First-principles data

[r²SCAN] RhCdH (space group P4/mmm): ΔHf = -0.09 eV per atom
[r2SCAN+rVV10] FrIF (space group R-3m): ΔHf = -1.88 eV per atom
[r2SCAN+rVV10] CsLi2Br3 (space group Cmc21): ΔHf = -1.84 eV per atom
[r2SCAN+D4] LuI3 (space group R-3): ΔHf = -1.56 eV per atom [experimental value: formation enthalpy = -133.2 kcal/mol, or -1.444 eV/atom (298 K)]
[r²SCAN] Ir3GaSnS2 (space group R-3m): ΔHf = -0.34 eV per atom
[r2SCAN+rVV10] lead(II) metavanadate (space group C2/m): ΔHf = -2.33 eV per atom [experimental value: PbV2O6 (Pnma): formation enthalpy = -1842 kJ/mol (room-temperature solution calorimetry)]
[r²SCAN] Y3Au4Ge4 (space group Immm): ΔHf = -0.72 eV per atom
[r²SCAN] GdRhH2 (space group P4/mmm): ΔHf = -0.64 eV per atom
[r²SCAN] ZnHfNb2N4 (space group Pnnm): ΔHf = -1.26 eV per atom
[r2SCAN+rVV10] AgPSe3 (space group C2/m): ΔHf = -0.10 eV per atom
[r²SCAN] Li5Mn4O10 (space group P1): ΔHf = -2.20 eV per atom
[HSEsol] Na4TiSe4 (space group P-421c): ΔHf = -1.25 eV per atom